DFT results

Compound; Symmetry; System; expt.; Functional; V/N [Å3/atom]
Li2MgSb2O7; I4/mmm; at 6 GPa; -; PBE; 11.2
Ga2TeSe; R3m; -3.6% biaxial strain in the (0001) plane; -; rev-vdW-DF2; 26.5
Ta2GaAl; Cmmm; -; -; LDA; 15.8
Hf3ZrO8; P-4m2; +0.8% biaxial strain in the (110) plane; -; PET-OMat-S (machine-learned potential); 11.5
Al2PAs; P3m1; -2% uniaxial strain along [0001]; -; PBEsol; 21.4
Zr2TaMoC4; C2/m; -3% biaxial strain in the (100) plane; -; PET-OMat-S (machine-learned potential); 11.3
Ga5AlN6; Cm; -; -; GFN1-xTB (tight binding); 12.9
PdSe2; Pa-3; -; PdSe2 (Pbca): volume 21.20 Å³/atom (diffraction); revTPSS; 19.8
SmPtSi3; I4mm; -0.5% biaxial strain in the (001) plane; -; SevenNet-l3i5 (machine-learned potential); 17.9
Ti2GeSi3; C222; +0.75% uniaxial strain along [001]; -; r2SCAN; 14.5
ZrSi3O8; C2; -; -; SevenNet-0 (machine-learned potential); 18.9
Nb3Mo3Al2; Pmm2; -; -; PET-MAD-S 1.6 (machine-learned potential); 16.3
PdMoS4; Imma; -; -; PBEsol; 19.1
cubic CdF2; -; -; volume 13.03 Å³/atom (diffraction); r2SCAN; 13.1
Mg6SSe5; R3; -; -; optB88-vdW; 26.4
HfTaTi6Si8; Pmm2; -; -; r2SCAN; 15.0